rhombohedral MnNi4Ga3 in R-3m; PBEsol (remark: without LO-TO splitting); top zone-centre optical mode 250 cm^-1
triclinic I8BrCl3 in P1; r2SCAN+D3(BJ) (remark: doubtful: it relaxed to a cell whose proportions differ from the given one's by over 8%); mean clamped-ion dielectric constant 5.979; polarization-averaged long-wavelength refractive index 2.445
tetragonal AgNi2Ga in P4/mmm; TM (remark: doubtful); mean Fermi velocity ⟨vF⟩ 3.448 10⁵ m/s
monoclinic Li3PSSe3 in Cm; r²SCAN; cell volume per atom 22.1 Å^3/atom
Cd2Mg4S5Se in R3m; HSE06; cell volume per atom 24.2 Å^3/atom
trigonal SnPtS4 in P-3m1, +4.5% [1-100] uniaxial strain, lateral dimensions fixed; r2SCAN+D3(BJ); avg. NN distance rNN 2.483 Å; shortest bond length from Pt to its first coordination sphere 2.410 Å; first-shell Pt bond distance (max.) 2.444 Å
hexagonal KGaSi in P63/mmc; PBEsol; elastic constant C33 46.19 GPa; elastic constant C44 13.43 GPa; VRH Poisson's ratio 0.206; longitudinal wave speed cL in a polycrystal 4.974 km/s; polycrystalline shear wave velocity 3.028 km/s; Debye temperature ΘD from the average sound velocity 333.7 K
tetragonal ZnAlBTe4 in I-4; SevenNet-0 (machine-learned potential); wavenumber of the lowest-lying optical phonon at the Brillouin zone centre (negative if imaginary) 50.88 cm^-1
AlLaPt in P4/nmm; MACE-MPA-0 (machine-learned potential); GH 20.83 GPa; Hill Young's modulus EH 57.64 GPa; elastic constant C11 130.5 GPa; elastic constant C12 43.44 GPa; elastic constant C13 72.03 GPa; elastic constant C33 108.2 GPa
matlockite-type CeOBr; PBEsol+U; net magnetic moment μ 0.33 μ_B/atom
InGa3P2Sb2 in P-4m2, -1% biaxial strain in the (001) plane; r²SCAN; cell volume per atom 25.5 Å^3/atom
monoclinic TiSn2Se6 in C2/m, at the lattice parameters of ZrSn2Se6; rVV10; density of states N(E) averaged over approximately EF ± 0.2 eV 0.360 states/eV per atom
monoclinic Cs5HF4 in C2/m; PBEsol; hole effective mass (harmonic mean over directions) 0.330 m0
rhombohedral K2H6GeO6 in R-3; RPA@r2SCAN (remark: doubtful: it includes the strain energy of another functional's geometry); formation energy from the elements -1.44 eV/atom
A15 V3Sb; SevenNet-0 (machine-learned potential); wavenumber of the lowest-lying optical phonon at the Brillouin zone centre (negative if imaginary) 89.52 cm^-1
hexagonal SiSn in P-6m2, 0.5 GPa; HSE06; relative change in volume ΔV/V0 -0.760 %
trigonal Zr2SSeTe2 in P3m1; HSE06+D3(BJ); density of states N(E) averaged over approximately EF ± 0.2 eV 0.115 states/eV per atom; GH 29.14 GPa; Hill Young's modulus EH 70.02 GPa; elastic constant C11 102.7 GPa; elastic constant C12 19.32 GPa; elastic constant C13 14.33 GPa
tetragonal Ag2TeI4 in I4/m; r2SCAN+D3(BJ)-ATM; wavenumber of the lowest-lying optical phonon at the Brillouin zone centre (negative if imaginary) 33.48 cm^-1; mean clamped-ion dielectric constant 6.341; polarization-averaged long-wavelength refractive index 2.518
monoclinic K2GeBr4 in C2/m, ε_biax = +1% in the (001) plane; BEEF-vdW; cell volume per atom 34.6 Å^3/atom
BaSiF6 in Fm-3m; AM05; formation energy from the elements -3.50 eV/atom [observed: BaSiF6 (R-3m): formation enthalpy -2894 kJ/mol, or -3.749 eV/atom (298 K)]
rhombohedral KLiSn2Br6 in R3; r²SCAN; volumetric mass density 3.615 g/cm3; avg. NN distance rNN 2.831 Å; a-axis length 7.723 Å; c 20.35 Å; mean distance between the potassium site and the 6 closest atoms 3.245 Å
hexagonal AgGeSb in P63mc; PBEsol; cell volume per atom 22.4 Å^3/atom
cubic Rb2SiH6 in Fm-3m, at the lattice parameters of Cs2SiH6; PBEsol; theoretical direct gap Eg,dir 2.147 eV
tetragonal Ru4CoAl5 in P4/mmm; r²SCAN; cell volume per atom 12.9 Å^3/atom
ε-Fe2N-type divanadium carbide; r²SCAN; cell volume per atom 10.8 Å^3/atom [observed: V2C (Pbcn): volume 10.99 Å³/atom (diffraction)]
monoclinic SnPt3S8 in C2/m; HSE06+D3(BJ); theoretical band gap Eg 1.10 eV
tetragonal Ba2AlTaO6 (barium aluminum tantalate) in P4/mmm; PBEsol (remark: without LO-TO splitting); top zone-centre optical mode 707 cm^-1
GaSc4InN6 in P3m1; PBEsol; compression modulus 208 GPa
trigonal SrCa2O3 in P-3m1; PBEsol; cell volume per atom 14.7 Å^3/atom
PdNi2Al in P4/mmm, at 2.5 GPa; v2-sregTM; density of states N(E) averaged over approximately EF ± 0.2 eV 0.667 states/eV per atom; mean Fermi velocity ⟨vF⟩ 3.054 10⁵ m/s; spin polarisation near the Fermi level -62.07 %; largest on-site spin moment 0.381 μ_B
tetragonal YRuGa5 in P4/mmm; MS2; formation energy from the elements -0.52 eV/atom
KInS2 in R-3m; r²SCAN; a-axis length 3.900 Å; c 21.86 Å; volumetric mass density 3.772 g/cm3; avg. NN distance rNN 2.789 Å [observed: a = 3.875, c = 21.794 Å (α-NaFeO2 type, 298 K)]